r²SCAN predicts that SrPb2 (P-3m1) has a mean atomic volume of 35.1 Å³/atom. PET-OMat-S (machine-learned potential) gives Rb2SrCaAsP (Pm, No. 6) (2 + 2 superlattice) a mean atomic volume of 37.0 Å³/atom. PET-OMAD-S (machine-learned potential) predicts that Ti6TaNb (P2_1/m, No. 11) (2 + 2 superlattice) (remark: doubtful: it relaxed to a cell whose proportions differ from the given one's by over 8%) has a mean atomic volume of 17.0 Å³/atom. r²SCAN gives Ba2MoWO8 (I-4, No. 82) (1 + 1 superlattice) a mean atomic volume of 16.8 Å³/atom. r²SCAN gives TaMoRu2Si2 (Pmm2, No. 25) (1 + 1 superlattice) a mean atomic volume of 14.3 Å³/atom. GGA-PBEsol predicts that Fe2CoAl2Ga2 (Fmmm) (1 + 1 superlattice) has a mean atomic volume of 12.9 Å³/atom. GGA-PBEsol gives ScIr2Ge (I4/mmm, No. 139) a mean atomic volume of 14.9 Å³/atom. r²SCAN predicts that cesium tetrachloroaurate(III) (C2/c, No. 15) has a mean atomic volume of 32.5 Å³/atom. MS-B86bl gives OsN2 (Pnnm) a mean atomic volume of 9.1 Å³/atom. HSE gives Cs2AuCuTe2 (C2/m, No. 12) a mean atomic volume of 45.1 Å³/atom. GGA-PBEsol predicts that IrSnPb (P4/nmm, No. 129) (1 + 1 superlattice) has a mean atomic volume of 22.7 Å³/atom. MACE-MPA-0 (machine-learned potential) predicts that Mg4PdPtCu6 (R-3m, No. 166) (1 + 1 superlattice) has a mean atomic volume of 15.1 Å³/atom. BEEF-vdW predicts that CoTeS (Pmn2_1, No. 31) has a mean atomic volume of 18.6 Å³/atom. r²SCAN gives tantalum phosphide (I4_1md, No. 109) a mean atomic volume of 15.8 Å³/atom. SevenNet-0 (machine-learned potential) gives Mo2NiPt (P2/m, No. 10) (4 + 4 superlattice) a mean atomic volume of 14.4 Å³/atom. GGA-PBEsol predicts that SrMgBi (I4/mmm, No. 139) has a mean atomic volume of 30.4 Å³/atom. PET-OMat-S (machine-learned potential) gives Nb2RuPt3 (R-3m) a mean atomic volume of 16.5 Å³/atom. DFT-LDA predicts that TiMoS2Te2 (P3m1, No. 156) has a mean atomic volume of 20.9 Å³/atom. HSE predicts that AuIn2 (P6_3/mmc, No. 194) has a mean atomic volume of 23.1 Å³/atom. In experiments on AuIn2 (Fm-3m), the volume is 22.91 Å³/atom (diffraction). r²SCAN gives InGaAs2 (P3m1, No. 156) (2 + 2 superlattice) a mean atomic volume of 25.6 Å³/atom. r²SCAN predicts that TaNbIr6 (P-6m2, No. 187) (1 + 1 superlattice) has a mean atomic volume of 14.9 Å³/atom. PET-MAD-S 1.6 (machine-learned potential) predicts that Sc4Zn2SeS (Amm2, No. 38) (1 + 1 superlattice) has a mean atomic volume of 19.3 Å³/atom. r²SCAN gives InAg3Sb (Pmmn, No. 59) a mean atomic volume of 21.0 Å³/atom. GGA-PBEsol gives CaCoAuSiGe (P-4m2) (4 + 4 superlattice) a mean atomic volume of 17.1 Å³/atom. HSE06+D3(BJ) predicts that 2H-tantalum(IV) sulfide has a mean atomic volume of 18.0 Å³/atom. Experiment gives it a volume of 19.18 Å³/atom (diffraction). r²SCAN gives potassium peroxide (Cmce, No. 64) a mean atomic volume of 18.9 Å³/atom. When it is measured, the volume is 19.10 Å³/atom (diffraction). r²SCAN predicts that PtAuAg2 (R3m) has a mean atomic volume of 16.7 Å³/atom. HSE gives BSi2As (I-42d, No. 122) a mean atomic volume of 16.1 Å³/atom. rMS-RPBEl gives HfTiWAl2Ga (P2/m) (2 + 2 superlattice) a mean atomic volume of 16.7 Å³/atom. BEEF-vdW gives Zr3Ta3Ir2 (R32, No. 155) a mean atomic volume of 18.5 Å³/atom. HSE predicts that Cu2AlGaO4 (P2/m, No. 10) (1 + 1 superlattice) has a mean atomic volume of 10.5 Å³/atom. r²SCAN predicts that Mg2LiY (P4/mmm) (1 + 1 superlattice) has a mean atomic volume of 24.3 Å³/atom.